1. triclinic C$_{11}$H$_{13}$ClN$_{2}$O in P$\bar{1}$, No. 2, +1.5% axial strain along [100] at fixed cross-section: rVV10 (remark: doubtful: the cell isn't fully relaxed) hole mass (harmonic mean over directions) 4.041 m_e, energy relative to the unstrained cell 0.159 meV/atom, uniaxial stress, positive in tension 0.291 GPa
2. orthorhombic ordered V$_{2}$Al$_{0.5}$Ga$_{0.5}$ in Cmmm, No. 65: r2SCAN meta-GGA density of states within about 0.2 eV of the Fermi level 0.842 states/eV per atom
3. trigonal Ga$_{3}$PAsSb in P3m1, No. 156, P3m1 ordering, 8% unlike pairs: HSE06 hybrid DFT computed band gap 0.3 eV
4. Pb5CdSeTe5 in P3m1, on the lattice of Pb5ZnSeTe5: r2SCAN meta-GGA electron effective mass 0.22 m_e
5. Cu2SiS3 in Cc, on the lattice of Cu2SiSe3: PBEsol+D3(BJ) computed smallest direct gap 1.210 eV
6. Fe5Pt3 in C2/m: SevenNet-0 (machine-learned potential) shear modulus (Hill average) 37.38 GPa, Young's modulus (Hill average) 100.9 GPa, Poisson's ratio (Hill average) 0.349, longitudinal speed of sound in a polycrystal 3.477 km/s, transverse speed of sound in a polycrystal 1.674 km/s, elastic Debye temperature 235.6 K
7. cubic Cr$_{6}$InP in Pm$\bar{3}$, No. 200: HSE06 hybrid DFT Poisson's ratio (Hill average) 0.280, longitudinal speed of sound in a polycrystal 6.356 km/s, transverse speed of sound in a polycrystal 3.513 km/s, elastic Debye temperature 505.8 K
8. thortveitite-type magnesium diarsenate, uniaxial strain ε = -1% along [010]: r2SCAN meta-GGA (remark: doubtful) hole mass (harmonic mean over directions) 1.367 m_e
9. trigonal Bi$_{2}$CF$_{2}$ in P$\bar{3}$m1, No. 164, lattice fixed to that of Y$_{2}$CF$_{2}$: SevenNet-0 (machine-learned potential) elastic constant C44 52.46 GPa, Poisson's ratio (Hill average) 0.394, longitudinal speed of sound in a polycrystal 4.057 km/s, transverse speed of sound in a polycrystal 1.699 km/s, elastic Debye temperature 231.4 K
10. tetragonal MgAu$_{5}$Zn$_{2}$ in I4/mmm, No. 139, lattice fixed to that of MgAu$_{5}$Ag$_{2}$: vdW-DF3-opt2 density of states within about 0.2 eV of the Fermi level 0.299 states/eV per atom
11. cubic Ru$_{5}$Co$_{3}$ in Im$\bar{3}$m, No. 229: PBEsol+SOC (remark: doubtful) magnetic moment 0.8 μB/atom
12. NaNbWO6 in P-421m, +0.5% biaxial strain in the (001) plane: GW (G₀W₀@HSE06) computed band gap 4.3 eV
13. tetragonal InGaAlAs$_{3}$ in I4mm, No. 107: PET-MAD-S 1.6 (machine-learned potential) formation energy -0.2 eV/atom
14. La2STeH2 in P-3m1, +3% uniaxial strain along [1-100]: PBEsol+D3(BJ) (remark: doubtful) hole mass (harmonic mean over directions) 0.629 m_e
15. monoclinic C$_{2}$H$_{3}$HgClN in P2$_{1}$/m, No. 11: rev-vdW-DF2 formation energy 0.0 eV/atom
16. hexagonal NaNi$_{2}$Ga in P6$_{3}$/mmc, No. 194: GGA-PBEsol density of states within about 0.2 eV of the Fermi level 0.603 states/eV per atom, shear modulus (Hill average) 25.83 GPa, Young's modulus (Hill average) 65.53 GPa, elastic constant C11 183.1 GPa, elastic constant C12 70.56 GPa, elastic constant C13 -1.77 GPa
17. tetragonal La$_{5}$AgSe$_{8}$ in I$\bar{4}$, No. 82: PET-MAD-S 1.6 (machine-learned potential) volume 27 Å³/atom
18. tetragonal ScSi$_{2}$ (scandium disilicide) in I4$_{1}$/amd, No. 141: r2SCAN-L density of states within about 0.2 eV of the Fermi level 0.389 states/eV per atom
19. monoclinic Ni$_{5}$AgCu$_{4}$Al$_{2}$ in Cm, No. 8: MACE-MPA-0 (machine-learned potential) (remark: without LO-TO splitting) highest zone-center phonon 294 cm-1
20. rhombohedral CsCrTe$_{2}$ in R3m, No. 160, at 1 gigapascals: MN15 largest spin moment on one atom 3.693 μB
21. rhombohedral HfSeHBr in R3m, No. 160: vdW-DF2 (remark: without LO-TO splitting) highest zone-center phonon 1036 cm-1
22. AuBiCo6In4 in P3m1: GGA-PBEsol magnetic moment 0.5 μB/atom
23. Sc3CuPt in P2/m: r2SCAN meta-GGA lattice constant a 5.602 Å, lattice constant b 4.529 Å, lattice constant c 7.896 Å, density 6.523 g/cm³, mean distance to the nearest neighbour 2.759 Å, β of the conventional cell 90.03 °
24. PbAuBiSe3 in P21/m: PET-OMat-S (machine-learned potential) lowest optical phonon at the zone centre (negative if imaginary) 12.85 cm⁻¹
25. rhombohedral Hf$_{2}$Co$_{3}$Ga in R$\bar{3}$m, No. 166: MACE-MPA-0 (machine-learned potential) formation energy -0.4 eV/atom
26. tetragonal Zr$_{4}$PdNi in I422, No. 97: HSE06 hybrid DFT (remark: without LO-TO splitting) highest zone-center phonon 221 cm-1
27. AlB2-type tantalum diboride, uniaxial strain ε = -1.5% along [0001]: r2SCAN meta-GGA volume 9 Å³/atom [experimental value: unstrained TaB2 (P6/mmm): volume = 8.93 Å³/atom (diffraction)]
28. NbCo2B4 in Immm: PET-OMat-S (machine-learned potential) shear modulus (Hill average) 173.0 GPa, Young's modulus (Hill average) 431.7 GPa, Poisson's ratio (Hill average) 0.247, longitudinal speed of sound in a polycrystal 8.556 km/s, transverse speed of sound in a polycrystal 4.956 km/s, elastic Debye temperature 800.8 K
29. trigonal V$_{2}$Pt$_{3}$S$_{4}$Se$_{6}$ in P3m1, No. 156, +1.5% biaxial strain parallel to (0001): MS0 magnetic moment 0.2 μB/atom
30. tetragonal CuNiO$_{2}$ in I4$_{1}$22, No. 98, +1% biaxial strain parallel to (100): HISS volume 10 Å³/atom
31. trigonal Fe$_{3}$Co$_{2}$Ni$_{5}$ in P3m1, No. 156: MACE-MPA-0 (machine-learned potential) shear modulus (Hill average) 61.12 GPa, Young's modulus (Hill average) 164.1 GPa, elastic constant C11 272.6 GPa, elastic constant C12 148.6 GPa, elastic constant C13 99.11 GPa, elastic constant C33 322.1 GPa
32. C15 ZrCr$_{2}$, +1.5% biaxial strain parallel to (111): GGA-PBEsol volume 15 Å³/atom [experimental value: unstrained ZrCr2 (Fd-3m): volume = 15.65 Å³/atom (diffraction)]